## Mn3Sn (P6_3/mmc, hexagonal)
SCAN+rVV10 results
total magnetic moment per atom: 1.42 Bohr magnetons per atom

## Y6As2P3Te (C2/m, monoclinic)
MACE-MPA-0 (machine-learned potential) results
bulk modulus B: 81 GPa

## RuZrNbN2 (R3m), -1% uniaxial strain along [0001]
TM results
D(E) averaged from about 0.2 eV below to about 0.2 eV above E_F: 0.567 states/eV per atom

## MnRh2In (P4/mmm, tetragonal), +2% equibiaxial strain in (001), other strain components zero
SevenNet-0 (machine-learned potential) results
remark: without LO-TO splitting
top zone-centre optical mode: 198 cm-1

## Zr3C2N (Immm, orthorhombic)
PET-OMAD-S (machine-learned potential) results
arithmetic mean of the Voigt and Reuss shear moduli: 155.1 GPa
Hill-averaged Young's modulus: 377.9 GPa
Poisson's ratio ν_H in the Hill approximation: 0.218
v_L (polycrystal): 7.863 km/s
polycrystalline shear wave velocity: 4.721 km/s
Debye temperature from elastic wave velocities: 671.8 K

## CoAu7 (I4/mmm, tetragonal)
EAM (force field) results
remark: not the ground state; without LO-TO splitting
top zone-centre optical mode: 155 cm-1

## Be3HgS4 (P-43m)
DFT-PBEsol results
density: 4.425 g/cm^3
mean nearest-neighbour (NN) spacing: 2.184 Å
length of lattice vector a: 5.112 Å
average Hg-site bond length (4 nearest neighbors): 2.446 Å

## BeZn3S4 (P-43m, cubic)
DFT (LDA) results
atomic volume: 17.3 Å^3/atom

## Ta2MnPd9 (I4/mmm, tetragonal), I4/mmm chemical order, 67% hetero-pairs
PET-OMat-S (machine-learned potential) results
remark: not the ground state
arithmetic mean of the Voigt and Reuss shear moduli: 72.98 GPa
Hill-averaged Young's modulus: 195.2 GPa
highest Gamma-point phonon wavenumber of the calculated cell: 221.0 cm-1
energy relative to the ordered P4/mmm structure: 7.687 meV/atom
Poisson's ratio ν_H in the Hill approximation: 0.338
v_L (polycrystal): 4.930 km/s

## SrCuSi2 (Cmcm, orthorhombic)
SevenNet-0 (machine-learned potential) results
formation energy: -0.38 eV per atom

## Ruddlesden–Popper Sr3Ti2O7, (100) biaxial strain, ε = +0.75%
DFT-PBEsol results
calculated VBM–CBM gap: 1.89 eV
experimental value: unstrained Sr3Ti2O7 (I4/mmm): band gap 3.44 eV (powder, 295 K, diffuse reflectance)

## ZnAl2O4 spinel (Fd-3m), -1% uniaxial strain along [110]
DD-r²SCANH results
calculated VBM–CBM gap: 7.52 eV

## CdZn2Se3 (P3m1, trigonal)
DFT (r2SCAN) results
atomic volume: 24.7 Å^3/atom

## Pd6Ni2AgSn3 (C2/m)
SG4 results
D(E) averaged from about 0.4 eV below to about 0.4 eV above E_F: 0.357 states/eV per atom

## Al6Se5S (P3m1), at 2 GPa
rev-vdW-DF2 results
calculated VBM–CBM gap: 0.95 eV

## ordered KBr0.5I0.5 (P4/mmm, tetragonal)
DFT-PBEsol results
bulk modulus B: 14 GPa

## SnSi6C3Ge4 (Cm, monoclinic), [100] axis strained uniaxially by +0.75%
PET-OMat-S (machine-learned potential) results
atomic volume: 16.8 Å^3/atom

## VNb2TiN4 (P3m1, trigonal)
DFT-PBEsol results
remark: doubtful: the average over energy may be far from the value at the Fermi level itself, and can even change the other way
D(E) averaged from about 0.2 eV below to about 0.2 eV above E_F: 0.500 states/eV per atom

## Cs2AlH5 (P4/mmm, tetragonal)
hybrid DFT (HSE06) results
calculated VBM–CBM gap: 3.16 eV

## C14H22CuN4 (P-1, triclinic)
r²SCAN+D3(BJ) results
remark: doubtful
direction-averaged hole mass m_h (harmonic mean): 7.317 m_e

## 4Hb-tantalum(IV) sulfide, [1-100] axis strained uniaxially by -3%
rev-vdW-DF2 results
atomic volume: 18.7 Å^3/atom
experimental value: unstrained TaS2 (Fmm2): volume 35.06 Å³/atom (diffraction)

## Sc2Al3BN6 (R3, rhombohedral)
SCAN+rVV10 results
remark: doubtful: it includes the strain energy of another functional's geometry
formation energy: -1.57 eV per atom

## AuGeSb (F-43m, cubic), [110] axis strained uniaxially by +2%
DFT-PBEsol results
reflectivity at 589 nm: 66.84 %
real part of the complex refractive index at 589 nm: 2.949
absorption index k at 589 nm: 4.470
real part of the complex refractive index at 193 nm: 0.791
absorption index k at 193 nm: 2.263

## Cs4Mg2Cd2Sb3As (Fmm2, orthorhombic), at 1 GPa
DFT (r2SCAN) results
calculated VBM–CBM gap: 0.62 eV

## ZrSnSSe3, sheet, uniaxially strained in-plane by +2%, normal to a shortest lattice vector, remaining dimensions unchanged
DFT (LDA) results
remark: doubtful
workfunction: 6.02 eV

## chalcopyrite cadmium germanium arsenide, at 2 GPa
hybrid DFT (HSE06) results
calculated VBM–CBM gap: 0.66 eV
experimental value: CdGeAs2 (I-42d) at ambient pressure: band gap 0.57 eV

## MgTiO3 (magnesium metatitanate) (R-3, rhombohedral), R-3 chemical order, 62% hetero-pairs
WC results
remark: doubtful: it includes the strain energy of another functional's geometry
total energy with respect to the R-3 configuration with 25% unlike-atom pairs: 93.78 meV/atom

## Ca3SbBrCl2 (P4/mmm, tetragonal)
BEEF-vdW results
Debye temperature from elastic wave velocities: 275.2 K

## Ir2Ni4Ga2C (P4/mmm, tetragonal)
DFT-PBEsol results
D(E) averaged from about 0.2 eV below to about 0.2 eV above E_F: 0.255 states/eV per atom

## chalcopyrite cadmium silicon arsenide
SCAN results
atomic volume: 23.8 Å^3/atom

## AgAlSiSe4 (I-4)
hybrid DFT (HSE06) results
calculated E_g (direct): 3.236 eV
direction-averaged hole mass m_h (harmonic mean): 0.864 m_e

## ZnGeO3 (zinc metagermanate) (R32, rhombohedral)
SevenNet-l3i5 (machine-learned potential) results
bulk modulus B: 180 GPa